1. Co2ZnSi (Cmmm): MACE-MPA-0 (machine-learned potential) volume 11.2 Å³ per atom
2. CuCoP (F-43m): r²SCAN+rVV10 volume 12.0 Å³ per atom
3. CsLiCu$_2$Br$_4$ (cesium lithium copper bromide) (#23), under uniaxial strain of -0.5% in the [100] direction: r2SCAN meta-GGA volume 32.3 Å³ per atom
4. dinickel boride (Ni$_2$B) (#140), under uniaxial strain of +1.2% in the [001] direction: OFR2 volume 8.6 Å³ per atom [measured: unstrained Ni2B (I4/mcm): volume 8.82 Å³/atom (diffraction)]
5. SrLu$_2$S$_2$H$_4$ (#139), under uniaxial strain of +1% in the [100] direction: AM05 volume 14.2 Å³ per atom
6. NiAs-type titanium arsenide: DFT (PBEsol) volume 17.1 Å³ per atom
7. NbVCl6 (I4/mmm): HSE06 hybrid DFT (remark: not the ground state) volume 29.3 Å³ per atom
8. K$_2$Na$_2$OSe (#99), biaxial ε$_∥$ = +1.6%, (100) plane: DFT-LDA volume 21.2 Å³ per atom